Calculated properties

When B1 scandium arsenide (pressure: 15 GPa) is calculated with r2SCAN meta-GGA, the volume is 18.1 Å³ per atom. Measurements on ScAs (Fm-3m) at ambient pressure find a volume of 20.39 Å³/atom (diffraction).